Calculated properties

r²SCAN gives Au3InBiSb (space group Cmme) (2 + 2 superlattice) a mean interatomic distance between bismuth and its 6 nearest neighbouring atoms of 2.919 angstrom. PBEsol predicts that Hf4ZnSn (space group P4/mmm) (1 + 1 superlattice) has a V/N of 20.3 Å³/atom. PBEsol predicts that VMnCr (space group Cmmm) (1 + 1 superlattice) has a V/N of 11.4 Å³/atom. PBEsol predicts that hexagonal CrC (space group P6$_3$/mmc) has a mean density of states in a window of roughly ±0.4 eV centred on E$_F$ of 0.529 states/eV per atom. r²SCAN+D3(BJ) gives a sheet of SrH2S2 (two layers, turned 180°, H over H) a binding energy per unit area between the two layers of 0.052 J/m2. PBEsol predicts that Ir3PtCoNi (space group Pm) (1 + 1 superlattice) has a mean density of states in a window of roughly ±0.4 eV centred on E$_F$ of 1.269 states/eV per atom, a spin polarization near E$_F$ of -21.83 % and a largest on-site spin moment of 1.950 μ_B. MS-B86bl gives Ti2Nb2MoCo3 (space group P4mm) (2 + 2 superlattice) (remark: doubtful: it includes the strain energy of another functional's geometry) a formation energy of -0.25 eV/atom. PBEsol+D3(BJ) gives BaHOBr (space group P63mc) a formation energy of -2.30 eV/atom. PBEsol predicts that tetragonal FrCsPtH$_2$ (space group P4/mmm) (2:2 superlattice) (remark: doubtful) has a reciprocal of the direction-averaged inverse hole effective mass of 1.260 mₑ. PBEsol predicts that CdHgAs2P2 (space group C2) (1 + 1 superlattice) has a formation energy of 0.01 eV/atom. OFR2 gives cubic V$_6$GaIr (space group Pm$\bar{3}$) (1:1 superlattice) a mean density of states in a window of roughly ±0.4 eV centred on E$_F$ of 0.926 states/eV per atom. rev-vdW-DF2 gives a 2D slab of WSTe (remark: doubtful) an ionization energy of 4.57 eV. Experiment gives CaO (phase not stated) an electron mass of 0.68 m_e (700 to 800 K, polaron, Hall mobility). PBEsol predicts that rock-salt CaO has an electron effective mass m* of 0.55 mₑ. r²SCAN gives CoNiAu2Cu2In2 (space group P-4m2) (1 + 1 superlattice) (remark: not the ground state) a mean density of states in a window of roughly ±0.4 eV centred on E$_F$ of 0.378 states/eV per atom, a spin polarization near E$_F$ of -8.35 % and a largest on-site spin moment of 1.847 μ_B. PET-OMat-S+D3(BJ) (machine-learned potential) gives monoclinic Cs$_2$AuCuSe$_2$ (space group C2/m) a V/N of 37.0 Å³/atom. In the lab, SiC (P63mc) shows a volume of 10.34 Å³/atom (diffraction). r²SCAN predicts that wurtzite SiC has a V/N of 10.3 Å³/atom. GLLB-SC predicts that trigonal BaZnBiH (space group P3m1) has a reciprocal of the direction-averaged inverse hole effective mass of 0.059 mₑ. MACE-MPA-0 (machine-learned potential) gives monoclinic In$_2$Ga$_2$PN$_2$Sb (space group C2) (1:1 superlattice) a G$_{Hill}$ of 26.73 GPa, a modulus of elasticity (Hill average) of 71.52 GPa, a maximum phonon frequency at Γ (simulation cell) of 450.5 cm^-1, a Poisson's ratio (Hill) of 0.338, a longitudinal sound speed in the polycrystalline material of 4.329 km/s and a v$_t$ (polycrystal) of 2.144 km/s. r²SCAN predicts that Hf2V2FeRuNi2 (space group Pmm2) (2 + 2 superlattice) has a density of 10.86 g cm⁻³, a ⟨d$_{NN}$⟩ of 2.539 angstrom, a unit-cell edge length a of 2.952 angstrom, a lattice constant b of 11.80 angstrom, a c of 6.438 angstrom and a mean interatomic distance between ruthenium and its 13 nearest neighbouring atoms of 2.773 angstrom. In experiments on TaN (P63/mmc), the volume is 9.89 Å³/atom (diffraction). HISS gives hexagonal TaN (space group P6$_3$/mmc) a V/N of 10.4 Å³/atom. optB86b-vdW predicts that Cd2HfAlPd4 (space group P4/mmm) (1 + 1 superlattice) (remark: doubtful: it includes the strain energy of another functional's geometry) has a formation energy of -0.58 eV/atom. r²SCAN gives orthorhombic SrLaLiSTe$_2$ (space group Cmcm) a unit-cell edge length a of 4.477 angstrom, a lattice constant b of 14.45 angstrom, a c of 10.99 angstrom, a density of 4.864 g cm⁻³, a ⟨d$_{NN}$⟩ of 2.791 angstrom and a mean interatomic distance between lithium and its 4 nearest neighbouring atoms of 2.662 angstrom. Experimentally, MgSnO3 (phase not stated) has an optical gap of 3.38 eV (film, direct allowed, spray-deposited from 1:1 Mg:Sn solution, annealed at 500 C, Tauc plot). TPSS gives orthorhombic MgSnO$_3$ (space group Cmcm) a computed bandgap of 2.32 eV. optB88-vdW gives tetragonal CuAuSn (space group I4/mmm) (remark: doubtful: it includes the strain energy of another functional's geometry) a formation energy of -0.09 eV/atom.